DFT results

GGA-PBEsol run on Na (Im-3m), +1.12% [110]/[001] shear strain (remark: doubtful) finished: mean nearest-neighbour distance = 3.594 Å, distance from sodium to the closest atom in its first coordination shell = 3.594 Å, longest Na bond length in the first coordination shell = 3.632 Å
r²SCAN run on Ru2RhPt (I4/mmm) finished: lowest Γ-point phonon frequency excluding acoustic modes (imaginary reported as negative) = 152.3 cm⁻¹
MACE-MPA-0 (machine-learned potential) run on AlBP2 (R3m), -1.5% (11-20) biaxial strain finished: volume = 16 Å^3/atom
PBE+D3 run on MgO (Fm-3m), -1.6% uniaxial strain parallel to [001] finished: hole eff. mass (directional harmonic avg.) = 0.873 m_e
GGA-PBEsol run on rock-salt SnTe (Fm-3m), P = 1.5 GPa finished: volume = 30 Å^3/atom; vs experiment: SnTe (Fm-3m) at ambient pressure: volume = 31.55 Å³/atom (diffraction)
GFN1-xTB (tight binding) run on cubic BAs (F-43m), -0.8% (111) biaxial strain finished: hole eff. mass (directional harmonic avg.) = 0.204 m_e, total energy per atom referenced to zero strain = 2.135 meV per atom, mean in-plane normal stress in the tension-positive convention = -3.328 GPa
GGA-PBEsol run on ZrTi3N4 (Pm-3m) finished: bulk modulus = 285 GPa
GGA-PBEsol run on rock-salt CaTe (Fm-3m), at 1.5 GPa finished: computed band gap = 1.2 eV; vs experiment: CaTe (Fm-3m) at ambient pressure: optical gap = 4.1 eV
r²SCAN run on PtBi (P63/mmc), on the lattice of PtSn finished: electronic density of states near the Fermi level (within about 0.2 eV) = 0.404 states/eV per atom
GGA-PBEsol run on zinc-blende AlAs, +1.5% (110) biaxial strain, out-of-plane dimension fixed finished: lowest Γ-point phonon frequency excluding acoustic modes (imaginary reported as negative) = 339.9 cm⁻¹
LAK run on luzonite-type In0.25Ga0.75P finished: hole eff. mass (directional harmonic avg.) = 0.246 m_e, mixing enthalpy with respect to F-43m InP and F-43m GaP = 28.30 meV per atom
PET-OMAD-S (machine-learned potential) run on MgGeN2 (I-42d) finished: shear modulus (VRH average) = 76.63 GPa, isotropic Young's modulus in the Voigt–Reuss–Hill (VRH) scheme = 196.6 GPa, single-crystal elastic constant C11 = 238.2 GPa, single-crystal elastic constant C12 = 94.95 GPa, single-crystal elastic constant C13 = 131.6 GPa, single-crystal elastic constant C33 = 172.4 GPa